Computed values

At the r2SCAN level, N-site C in Ca₂CoNiN₂ (P4₂/mnm) (site fraction 1/8) shows a lattice constant a of 5.010 Å, a lattice constant c of 7.081 Å, a mean distance from the doped site to its 2 nearest neighbours of 1.756 Å and a change in volume per atom of 0.795 %.
At the optB88-vdW level, a neutral C interstitial in AuAl7 (Fm-3m) (64-atom cell) shows a density of states within about 0.4 eV of the Fermi level of 0.366 states/eV per atom.
At the HSE06 level, the (110) facet of Y₂AuP₂O (C2/m) (7.7 Å thick layer) shows a calculated smallest direct gap of 0.978 eV.
According to r2SCAN, Ga-site Fe (site 1 of 4) in In₄Ga₄SSe₇ (Cm) (site fraction 1/8) (remark: doubtful: it includes the strain energy of another functional's geometry) has a substitution energy of 1.6 eV.
At the r2SCAN+D3(BJ) level, a two-dimensional (2D) nanosheet of BiSbSe₃ (Pmn2₁) (3L) shows a mean distance to the nearest neighbour of 2.694 Å, a height between the outermost atoms of 17.49 Å and a mean spacing of the layers of 6.097 Å.
In experiments on ScAs (Fm-3m), the volume is 20.39 Å³/atom (diffraction). According to r2SCAN, ScAs (Cmcm) has a volume of 21 Å³ per atom.
At the PET-OMAD-S (machine-learned potential) level, N substituting for S (site 2 of 4) in a sheet of TaMo3S4Se4 (1 in 12) shows a substitution energy of 1.4 eV.
At the EAM (force field) level, MoWPd4 (Pmmn) shows a highest zone-centre vibration of the computed cell of 192.1 cm⁻¹.
At the LDA level, the (100) surface of BaGaAlTe4 (P4/nbm) (16.8 Å film) shows an ionization potential of 5.5 eV.
At the r2SCAN level, a neutral As vacancy in BaNbAs (P4/nmm) (48-atom cell) shows a mean outward shift of the defect site's first shell of neighbours of -0.032 Å and a largest shift of a host atom of 0.039 Å.
According to rVV10, Zr₂TiS₆ (C2/m) has a volume of 22 Å³ per atom.
At the mBEEF level, a neutral Te vacancy (site 2 of 10) in Ta4WTe10 (Cm) (45-atom cell, from the pure elements) (remark: doubtful: it includes the strain energy of another functional's geometry) shows a formation energy of 1.1 eV.